Calculated properties

PBEsol+DMFT at 600 K, paramagnetic run on NaCu3Co4O12 [Im-3], double counting: following, kelvin: 600 finished: paramagnet's gap by DMFT = 0.0 eV, mass enhancement by DMFT = 1.8, electronic heat capacity coefficient γ by DMFT, per formula unit = 114.5 mJ/(mol K²), paramagnet's largest lasting local moment along one axis by DMFT = 0.6 μB, largest instantaneous local moment along one axis by DMFT = 1.46 μB
PBEsol+DMFT at 600 K, paramagnetic run on ThMn2BaO6 [P4/mmm], double counting: following, kelvin: 600 finished: paramagnet's gap by DMFT = 0.0 eV, paramagnet's largest lasting local moment along one axis by DMFT = 3.8 μB, largest instantaneous local moment along one axis by DMFT = 3.97 μB
PBEsol+DMFT at 600 K with U = 6.6 eV and a fixed double counting, paramagnetic run on Pt4Co5Lu [I4/mmm], u: 6.6, double counting: fixed, kelvin: 600 finished: paramagnet's gap by DMFT = 0.0 eV, mass enhancement by DMFT = 3.5, electronic heat capacity coefficient γ by DMFT, per formula unit = 290.2 mJ/(mol K²), paramagnet's largest lasting local moment along one axis by DMFT = 1.3 μB, largest instantaneous local moment along one axis by DMFT = 1.81 μB
PBEsol+DMFT at 600 K with a fixed double counting, paramagnetic run on GaMn3B [Pm-3m], double counting: fixed, kelvin: 600 finished: paramagnet's gap by DMFT = 0.0 eV, paramagnet's largest lasting local moment along one axis by DMFT = 2.7 μB, largest instantaneous local moment along one axis by DMFT = 3.09 μB
PBEsol+DMFT at 600 K, paramagnetic run on NiLaO3 [R-3c], double counting: following, kelvin: 600 finished: paramagnet's gap by DMFT = 0.8 eV, paramagnet's largest lasting local moment along one axis by DMFT = 1.6 μB, largest instantaneous local moment along one axis by DMFT = 1.72 μB [measured: NiLaO3 (R-3c): band gap = 0 eV (a metal, no gap)]
PBEsol+DMFT at 600 K with a fixed double counting, paramagnetic run on ThCoH4 [P21/m] finished: paramagnet's gap by DMFT = 0.0 eV, mass enhancement by DMFT = 1.4, electronic heat capacity coefficient γ by DMFT, per formula unit = 6.9 mJ/(mol K²), largest instantaneous local moment along one axis by DMFT = 1.39 μB, paramagnet's largest lasting local moment along one axis by DMFT = 0.3 μB
PBEsol+DMFT at 600 K, paramagnetic run on Mn2CaSrO6 [P312], double counting: following, kelvin: 600 finished: paramagnet's gap by DMFT = 2.0 eV, paramagnet's largest lasting local moment along one axis by DMFT = 2.9 μB, largest instantaneous local moment along one axis by DMFT = 3.13 μB
PBEsol+DMFT at 600 K, paramagnetic run on PdCoK2F6 [P4/m], double counting: following, kelvin: 600 finished: paramagnet's gap by DMFT = 4.1 eV, paramagnet's largest lasting local moment along one axis by DMFT = 2.9 μB, largest instantaneous local moment along one axis by DMFT = 2.94 μB
PBEsol+DMFT at 600 K, paramagnetic run on V3O5(OH) [Cm], double counting: following, kelvin: 600 finished: paramagnet's gap by DMFT = 0.0 eV, paramagnet's largest lasting local moment along one axis by DMFT = 2.8 μB, largest instantaneous local moment along one axis by DMFT = 2.96 μB
PBEsol+DMFT at 600 K, paramagnetic run on Fe2La2Na2Cl3 [P-3m1], double counting: following, kelvin: 600 finished: paramagnet's gap by DMFT = 0.0 eV, mass enhancement by DMFT = 2.1, electronic heat capacity coefficient γ by DMFT, per formula unit = 61.1 mJ/(mol K²), paramagnet's largest lasting local moment along one axis by DMFT = 1.0 μB, largest instantaneous local moment along one axis by DMFT = 2.02 μB
PBEsol+DMFT at 600 K with a fixed double counting, paramagnetic run on Cr2TiZrGe2 [P-62m], double counting: fixed, kelvin: 600 finished: paramagnet's gap by DMFT = 0.0 eV, mass enhancement by DMFT = 3.4, electronic heat capacity coefficient γ by DMFT, per formula unit = 93.7 mJ/(mol K²), lasting local moment by DMFT = 2.0 μB, instantaneous local moment by DMFT = 2.80 μB
PBEsol+DMFT at 600 K with a fixed double counting, paramagnetic run on Al2NiCo2 [I4/mmm], double counting: fixed, kelvin: 600 finished: paramagnet's gap by DMFT = 0.0 eV, mass enhancement by DMFT = 2.5, electronic heat capacity coefficient γ by DMFT, per formula unit = 52.5 mJ/(mol K²), paramagnet's largest lasting local moment along one axis by DMFT = 0.7 μB, largest instantaneous local moment along one axis by DMFT = 1.53 μB